First-principles data

r2SCAN+D3(BJ) predicts that PdV$_{2}$S$_{2}$Se$_{4}$ [C2/m] has a length of lattice vector a of 12.11 Å, a unit-cell parameter b of 3.154 Å, a cell parameter along the c axis of 9.848 Å, a crystal density of 5.689 g/cm^3, an avg. NN distance r$_{NN}$ of 2.400 Å and a conventional unit cell angle β of 114.1 deg. RS-DDH gives C$_{16}$H$_{28}$N$_{2}$O$_{2}$Zn [C2] (remark: doubtful: the k-mesh, or the interpolation on it, may be too coarse) a calculated energy gap of 6.08 eV. SCAN predicts that NiPt$_{2}$ [Cmmm] (remark: doubtful: it includes the strain energy of another functional's geometry) has an E$_{form}$ of -0.14 eV atom⁻¹. PET-OMat-S (machine-learned potential) predicts that In$_{4}$Al$_{3}$N$_{2}$P$_{5}$ [R3m] has a second-order elastic constant C$_{11}$ of 78.98 GPa, a second-order elastic constant C$_{12}$ of 89.84 GPa, a second-order elastic constant C$_{13}$ of 45.65 GPa, a second-order elastic constant C$_{33}$ of 167.3 GPa and a second-order elastic constant C$_{44}$ of 29.63 GPa. DFT-r2SCAN predicts that Cu$_{2}$MnTiS$_{4}$ [Fmm2] has an effective mass of electrons of 0.79 m₀. DFT-r2SCAN predicts that Au$_{2}$C$_{3}$S$_{3}$ [P-1] has a volume per atom of 17.8 A^3/atom. DFT-PBEsol gives Y$_{7}$Ir$_{2}$Te$_{2}$ [Imm2] an electronic DOS in a window of about ±0.4 eV centered on the Fermi energy of 0.808 states/eV per atom. DFT-r2SCAN predicts that KFeO$_{6}$I [P312] (at p = 5 GPa) has a calculated energy gap of 0.84 eV. vdW-DF-C09 predicts that HgBrI [Cmc2$_{1}$] (at p = 4 GPa) has a volume per atom of 28.3 A^3/atom. PBEsol+DMFT gives V$_{3}$Si$_{4}$C$_{7}$ [R3m] (at p = 7.5 GPa) a largest screened d-shell local moment in the paramagnetic phase of 0.200 μB, a largest instantaneous d-electron local moment of 1.715 μB and an effective mass enhancement of 1.171. DFT-HSE06 predicts that Pb$_{2}$Si$_{5}$C [P3m1] has a calculated energy gap of 0.00 eV. In experiments on PbHfO3 (perovskite, Pbam), the band gap is 3.4 eV (optical measurement). DFT-PBEsol predicts that PbHfO$_{3}$ [R3c] has a calculated energy gap of 2.90 eV. DFT-PBEsol gives CaCoS$_{2}$O$_{8}$ [C2/m] (under uniaxial strain of +0.5% in the [100] direction) a volume per atom of 12.2 A^3/atom. In the lab, unstrained KCoF3 (Pm-3m) shows a volume of 13.49 Å³/atom (diffraction). DFT-PBEsol gives KCoF$_{3}$ [P4/mmm] (under uniaxial strain of +0.75% in the [001] direction) a volume per atom of 13.1 A^3/atom. r2SCAN+D3(BJ) gives IrSnTe4 [P2/m] an electronic DOS in a window of about ±0.2 eV centered on the Fermi energy of 0.340 states/eV per atom, a Hill-averaged shear modulus G$_{H}$ of 28.30 GPa, a Hill Young's modulus E$_{H}$ of 71.90 GPa, a ν$_{H}$ of 0.271, a longitudinal sound velocity v$_{l}$ (polycrystalline) of 3.279 km/s and a transverse wave speed c$_{T}$ in a polycrystalline solid of 1.839 km/s. DFT-PBEsol gives Ti$_{4}$PdPtNi$_{2}$Si$_{4}$ [Pm] (cell parameters taken from Hf$_{4}$PdPtNi$_{2}$Si$_{4}$) a hole effective mass m$_{h}$* harmonically averaged over directions of 1.204 m₀. rev-vdW-DF2 gives ZrMo$_{2}$SnSe$_{8}$ [P2/m] (at p = 4 GPa) an electronic DOS in a window of about ±0.4 eV centered on the Fermi energy of 0.433 states/eV per atom. DFT-r2SCAN predicts that Sr4PbSe5 [I4/mmm] has a crystal density of 5.157 g/cm^3, an avg. NN distance r$_{NN}$ of 3.119 Å, a length of lattice vector a of 4.425 Å, a cell parameter along the c axis of 31.34 Å and a mean distance between the selenium site and the 6 closest atoms of 3.130 Å. DFT (LDA) gives Sr$_{2}$OTe [P4/nmm] (at p = 8 GPa) a photon energy at which the absorption coefficient reaches 10 μm⁻¹ of 2.778 eV, a R(589 nm) of 22.98 %, a RI at 589 nm of 2.828, an Im(ñ) at 589 nm of 0.183, a RI at 193 nm of 2.059 and an Im(ñ) at 193 nm of 1.934. DFT-HSE06 predicts that Ba2AlO4 [I4/mmm] (on the lattice of Ba2InO4) has an electronic DOS in a window of about ±0.2 eV centered on the Fermi energy of 0.590 states/eV per atom. DFT-r2SCAN predicts that MgHg$_{3}$S$_{4}$ [R3m] (under biaxial strain of +2.4% in the (0001) plane) has a volume per atom of 25.9 A^3/atom. rev-vdW-DF2 predicts that HfTi$_{3}$Ge$_{4}$ [Pmmm] (remark: doubtful: it includes the strain energy of another functional's geometry) has an E$_{form}$ of -0.46 eV atom⁻¹. DFT-PBEsol gives RuAgCo2Al4 [I4/mmm] an electronic DOS in a window of about ±0.2 eV centered on the Fermi energy of 0.411 states/eV per atom, a Hill-averaged shear modulus G$_{H}$ of 94.54 GPa, a Hill Young's modulus E$_{H}$ of 241.1 GPa, a second-order elastic constant C$_{11}$ of 301.9 GPa, a second-order elastic constant C$_{12}$ of 105.3 GPa and a second-order elastic constant C$_{13}$ of 142.2 GPa. DFT-PBEsol predicts that SnGe [P6$_{3}$mc] has an electronic DOS in a window of about ±0.2 eV centered on the Fermi energy of 0.043 states/eV per atom and an energy relative to the Amm2 phase of -67.44 meV/atom.